First-principles data

Crystal, Symmetry, Functional, Volume [Å³ per atom], expt.
PbBiVO5, P-1, DFT-r2SCAN, 16.2, -
ZrAsSe, Immm, DFT-r2SCAN, 20.6, -
Y3Co3Cu, Cmcm, DFT-r2SCAN, 18.7, -
KMgAsO4, Pc, DFT-r2SCAN, 16.0, -
Ca3PtAs2, Pnma, r²SCAN+rVV10, 23.8, -
CdNi2TeO6, R3, r²SCAN+U, 11.3, -
Cu2HgSnTe2Se2, C2, r²SCAN+rVV10, 26.9, -
BaRu3O12, R3c, DFT-r2SCAN, 22.2, -
barite-type BaBeF4, -, DFT-r2SCAN, 13.7, volume = 13.59 Å³/atom (diffraction)
Ca4MgN, Cmcm, r²SCAN+rVV10, 28.1, -
ScTi2O5, Cmcm, DFT-r2SCAN, 12.1, -
MnCo2Al8, Cmmm, DFT-r2SCAN, 16.3, -
Ba2Cu3VS6, C2/c, DFT-HSE06, 22.2, -
Ba3GeO5, I4/mcm, DFT-r2SCAN, 17.3, -
La6BiSe3, P21/m, DFT-r2SCAN, 33.5, -
RbCuO, I4/mmm, r²SCAN+rVV10, 21.2, volume = 22.04 Å³/atom (diffraction)
scheelite-type LuVO4, -, DFT-r2SCAN, 11.4, "LuVO4 (I41/amd): volume = 12.80 Å³/atom (298 K, diffraction)"
Sc10Te19, P42/n, r²SCAN+rVV10, 26.2, -
BeGeP2, I-42d, DFT-r2SCAN, 17.5, -
CaIrSi2, Cmcm, DFT-r2SCAN, 18.3, -
NbNiGe, Pnma, DFT-PBEsol, 13.9, -
CaHf2P3, P-3m1, DFT-r2SCAN, 19.8, -
MnP-type CrP, -, DFT-PBEsol, 11.7, volume = 12.47 Å³/atom (diffraction)
CsBiF6, R-3, r²SCAN+rVV10, 17.7, volume = 18.78 Å³/atom (diffraction)